Calculated properties

cubic PaZrTc$_{2}$ (Fm-3m) was studied in r2SCAN, from the optical spectrum, where its intraband plasma frequency equals 5.51 eV.

the (101) tetragonal CaRhAl$_{4}$Si$_{2}$ surface (P4/mmm) was studied in r2SCAN, where its work function φ equals 3.4 eV.

Within r2SCAN, orthorhombic Nb$_{3}$SiC (Cmcm) is found to have a heat of formation of -0.7 eV atom⁻¹.

Within r2SCAN+rVV10, 1T-FeCl$_{2}$ is found to have a cell volume per atom of 21 Å^3/atom. When FeCl2 (R-3m) is measured, the volume is 21.91 Å³/atom (diffraction).

Within r2SCAN+rVV10, the (10-14) rhombohedral Ca$_{3}$Ga$_{2}$O$_{6}$ surface (R-3m) (remark: perhaps lowered by a distortion) is found to have a surface energy of 1.2 J m-2.

orthorhombic CdSiAsP (I2$_{1}$2$_{1}$2$_{1}$) was studied in r2SCAN+rVV10, where its heat of formation equals -0.2 eV atom⁻¹.

wolframite-type ScTaO$_{4}$ was studied in HSE06, where its calculated E$_{g}$^dir equals 5.86 eV and its calculated E$_{g}$ (with SOC) equals 5.84 eV.

orthorhombic NaPtGaO$_{4}$ (Imma) was studied in DD-r2SCANH with spin-orbit coupling, where its E$_{g}$^dir − E$_{g}$ (DD-r2SCANH) equals 0.14 eV.

Within anisotropic Eliashberg theory in r2SCAN, NaBaSi (Cmcm) is found to have an anisotropic Eliashberg T$_{c}$ (r2SCAN, with any spin-orbit correction) of 0.0 K.

orthorhombic Ru$_{2}$Ir (Cmcm) was studied in Meep, on r2SCAN, where its extinction ratio of the wire grid at 365 nm equals 40.0 dB and its wire-grid transmittance T at λ = 365 nm equals 73 %.

monoclinic TaSbO$_{5}$ (Cc) was studied in DD-r2SCANH with spin-orbit coupling, where its calculated band gap E$_{g}$ equals 5.1 eV.

CdAlSbS (Pmn21) (temperature: 300, bands: hse06, carriers: holes, doping: 19) was studied in r2SCAN's bands fitted to HSE06's (with spin-orbit coupling), where its band-gap energy of the bands employed, from HSE06 with spin-orbit coupling (SOC) equals 1.43 eV.

orthorhombic Rb$_{2}$Zn$_{3}$SiP$_{4}$ (Ibam) was studied in r2SCAN+rVV10, where its modulus of rigidity (G) equals 25 GPa and its modulus of elasticity equals 63 GPa.

orthorhombic SmPdAl (Pnma) was studied in r2SCAN, where its hyperbolic window width ΔE equals 0.00 eV, its chroma C* equals 5, its CIE 1976 lightness (L*) equals 79, its a* equals -1, its yellowness (b*) equals 5 and its minimum ħω_p over polarizations equals 2.66 eV.

monoclinic Ca$_{2}$Zr$_{3}$O$_{8}$ (C2/m) was studied in r2SCAN, Reuss's bound at 300 K, where its bulk modulus in the Reuss approximation at T = 300 K from the r2SCAN meta-GGA equals 112.8 GPa.

Within r2SCAN+D4, 1T'-TaTe$_{2}$ (C2/m) is found to have a calculated band gap E$_{g}$ of 0.0 eV. Measurements on it find a band gap of 0 eV (metallic, no gap).

Within r2SCAN+rVV10, monoclinic BiSb$_{3}$Se$_{6}$ (P2$_{1}$/m) is found to have a modulus of rigidity (G) of 10 GPa and a modulus of elasticity of 26 GPa.

orthorhombic Cs$_{2}$MnS$_{2}$ (Ibam) was studied in r2SCAN, where its cell volume per atom equals 33 Å^3/atom. In the lab, it shows a volume of 33.54 Å³/atom (diffraction).

triclinic Ge$_{2}$Te$_{3}$ (P1) (temperature: 100) was studied in Boltzmann equation in r2SCAN+D4, where its average lattice thermal conductivity at 100 K from the Boltzmann transport equation with r2SCAN equals 1.32 W/(m K), its minimum principal component of κ$_{ph}$(100 K) from the BTE at the r²SCAN level equals 0.74 W/(m K), its lattice thermal conductivity anisotropy ratio κ$_{max}$/κ$_{min}$ at 100 K (BTE, r2SCAN) equals 2.42, its mean relative spectral width of the phonon modes at 100 K from Boltzmann transport theory at the r²SCAN level equals 0.50 % and its wave-like tunneling fraction of the lattice thermal conductivity at 100 K from the Boltzmann transport equation with r2SCAN equals 2.00 %.

monoclinic BaTe$_{3}$O$_{7}$ (P2$_{1}$/c) was studied in r2SCAN with the gap of HSE06, with independent particles, where its largest principal value of the long-wavelength refractive index n$_{∞}$ equals 2.10 and its oscillator energy in the single-oscillator model of refractive index dispersion equals 7.8 eV.

Within r2SCAN+rVV10, triclinic GeSbS (P-1) is found to have a density of 4.60 g/cm3, an energy above the lowest-energy combination of other phases of 79 meV/atom and a cohesive energy E$_{c}$ of 3.43 eV atom⁻¹.

Within r2SCAN, 3R-AgCoO$_{2}$ (ISPIN = 1) is found to have a density of 7.59 g/cm3 and a cohesive energy E$_{c}$ of 4.32 eV atom⁻¹.

Within r2SCAN, monoclinic Cs$_{4}$IrO$_{4}$ (C2/m) is found to have a calculated band gap E$_{g}$ of 1.0 eV.

Within r2SCAN, hexagonal Ba$_{3}$BiO (P6$_{3}$/mmc) is found to have a bulk modulus B$_{0}$ of 31 GPa.